Cu7Se4 (No. 141) / DFT-r2SCAN / bulk modulus B_0: 84 GPa
Zr2IrPtAuHg (Amm2) / DFT-r2SCAN / bulk modulus B_0: 170 GPa
KBaBiZrO6 (No. 216) / DFT-PBEsol / bulk modulus B_0: 143 GPa
Y2Po2O7 (No. 227) / DFT-r2SCAN / bulk modulus B_0: 149 GPa
Hf3Sn7O20 (No. 65) / DFT-r2SCAN / bulk modulus B_0: 212 GPa
CaInN (Pmma) / DFT-r2SCAN / bulk modulus B_0: 51 GPa
Pt4In3Ge4 (No. 166) / DFT (LDA) / bulk modulus B_0: 131 GPa
LaIr2 (No. 227) / DFT-r2SCAN / bulk modulus B_0: 187 GPa
Ni4GaSi7 (P-43m) / DFT-r2SCAN / bulk modulus B_0: 160 GPa
MgPdIn (F-43m) / DFT-PBEsol / bulk modulus B_0: 79 GPa
YGe3 (No. 166) / DFT-r2SCAN / bulk modulus B_0: 55 GPa
KMgBi (No. 129) / r2SCAN+rVV10 / bulk modulus B_0: 24 GPa
Al4SiC4 (P63mc) / r2SCAN+rVV10 / bulk modulus B_0: 182 GPa [experimental value: bulk modulus = 182 GPa (powder, 295 K, energy-dispersive synchrotron X-ray diffraction to 6 GPa)]
Os4ZnAl6Ge (No. 3) / DFT-r2SCAN / bulk modulus B_0: 206 GPa
Be3WN4 (No. 186) / DFT-r2SCAN / bulk modulus B_0: 196 GPa
KBaMgMn2As3 (No. 129) / r2SCAN+rVV10 / bulk modulus B_0: 41 GPa